Calculated properties

With HSE06 with spin-orbit coupling, we obtain for BeSnP2 (I-42d) a theoretical VBM–CBM gap of 1.61 eV.
Calculations on Cs$_{2}$RbAl$_{2}$AsSe$_{3}$ (Pmn2$_{1}$, No. 31) with r2SCAN+rVV10 yield a theoretical VBM–CBM gap of 0.00 eV.
With r²SCAN, we obtain for manganese molybdenum nitride (Mn$_{3}$MoN$_{4}$) (P6$_{3}$/mmc, No. 194) a theoretical VBM–CBM gap of 0.00 eV.
Calculations on La3Ga3Al2O12 (Ia-3d) with HSE yield a theoretical VBM–CBM gap of 5.02 eV.
With HSE, we obtain for GdY$_{6}$ScSi$_{8}$O$_{28}$ (P1, No. 1) a theoretical VBM–CBM gap of 6.78 eV.
With r²SCAN, we obtain for TaMnRu2 (Fm-3m) a theoretical VBM–CBM gap of 0.00 eV.
Calculations on BiCu$_{2}$SbS$_{4}$ (Cm, No. 8) with HSE yield a theoretical VBM–CBM gap of 1.40 eV.
Calculations on nickel niobium oxide (Ni$_{5}$Nb$_{3}$O$_{12}$) (R3, No. 146) with r2SCAN+U yield a theoretical VBM–CBM gap of 0.25 eV.
Calculations on gallium aluminum titanium oxide (GaAlTiO$_{5}$) (Pnma, No. 62) with r²SCAN yield a theoretical VBM–CBM gap of 4.49 eV.
Calculations on palladium telluride (Pd$_{2}$Te$_{7}$) (R-3, No. 148) with r2SCAN+rVV10 yield a theoretical VBM–CBM gap of 0.00 eV.
Calculations on KLiBaCaH6 (F-43m) with DD-RSH-CAM with spin-orbit coupling yield a theoretical VBM–CBM gap of 4.93 eV.
Calculations on mercury cadmium zinc sulfide (Hg$_{2}$CdZnS$_{4}$) (P2, No. 3) with DD-r2SCANH with spin-orbit coupling yield a theoretical VBM–CBM gap of 1.20 eV.
With HSE, we obtain for barium beryllium oxide (BaBeO$_{2}$) (Cmce, No. 64) a theoretical VBM–CBM gap of 5.58 eV.
With r²SCAN, we obtain for iron boride (Fe$_{4}$B) (P-42$_{1}$c, No. 114) a theoretical VBM–CBM gap of 0.00 eV.
With r²SCAN, we obtain for hafnium titanium molybdenum carbide (HfTi$_{2}$Mo$_{3}$C$_{6}$) (P6$_{3}$/mcm, No. 193) a theoretical VBM–CBM gap of 0.00 eV.
With HSE, we obtain for Zn2In3Sn2N7 (P3) a theoretical VBM–CBM gap of 0.28 eV.
With HSE, we obtain for scandium niobium oxide (ScNb$_{3}$O$_{6}$) (P6$_{3}$22, No. 182) a theoretical VBM–CBM gap of 1.91 eV.
Calculations on copper tantalum telluride (Cu$_{3}$TaTe$_{4}$) (P-43m, No. 215) with r2SCAN+rVV10 yield a theoretical VBM–CBM gap of 1.25 eV.
Calculations on Y$_{2}$TeO$_{6}$ (P4$_{2}$/mnm, No. 136) with HSE yield a theoretical VBM–CBM gap of 4.70 eV.
With r2SCAN+D4, we obtain for GaTiTeSeSCl (P-3m1, No. 164) a theoretical VBM–CBM gap of 0.07 eV.
Calculations on rubidium erbium iridium sulfide (Rb$_{7}$Er$_{6}$IrS$_{14}$) (R-3, No. 148) with r²SCAN (remark: 4f levels left out) yield a theoretical VBM–CBM gap of 2.07 eV.
Calculations on Y$_{12}$Nb$_{3}$MoO$_{27}$N (P1, No. 1) with HSE yield a theoretical VBM–CBM gap of 2.19 eV.
With HSE, we obtain for strontium zirconium oxide (SrZrO$_{3}$) (R-3, No. 148) a theoretical VBM–CBM gap of 6.33 eV.
Calculations on cesium aluminum antimonide (Cs$_{3}$Al$_{3}$Sb$_{4}$) (P2$_{1}$/c, No. 14) with an optimally tuned hybrid with spin-orbit coupling yield a theoretical VBM–CBM gap of 1.76 eV.
With HSE, we obtain for MgZnGaS$_{3}$Cl (P2$_{1}$/m, No. 11) a theoretical VBM–CBM gap of 3.59 eV.
With HSE, we obtain for YCuP2S6 (P21) a theoretical VBM–CBM gap of 3.33 eV.
With HSE, we obtain for barium lanthanum tantalum oxide (Ba$_{2}$LaTaO$_{6}$) (P2$_{1}$/c, No. 14) a theoretical VBM–CBM gap of 5.11 eV.
Experimentally, LiSi2N3 (Cmc21) has an optical gap of 6.4 eV (the energy of exciton creation, at an unstated temperature, by diffuse reflectance). Calculations on LiSi$_{2}$N$_{3}$ (Cmc2$_{1}$, No. 36) with HSE yield a theoretical VBM–CBM gap of 6.50 eV.
With r2SCANh, we obtain for lead hafnium zirconium oxide (Pb$_{5}$Hf$_{4}$ZrO$_{15}$) (R3c, No. 161) a theoretical VBM–CBM gap of 4.18 eV.
In experiments on SiC (hexagonal, P63mc), the band gap is 3.26 eV. With DD-r2SCANH, we obtain for SiC (Pnnm, No. 58) a theoretical VBM–CBM gap of 3.61 eV.
Calculations on Cs$_{2}$Li$_{2}$Ge$_{4}$Ta$_{2}$O$_{15}$ (R32, No. 155) with HSE yield a theoretical VBM–CBM gap of 5.04 eV.
Calculations on HfNb2O6 (P42/mnm) with HSE yield a theoretical VBM–CBM gap of 1.17 eV.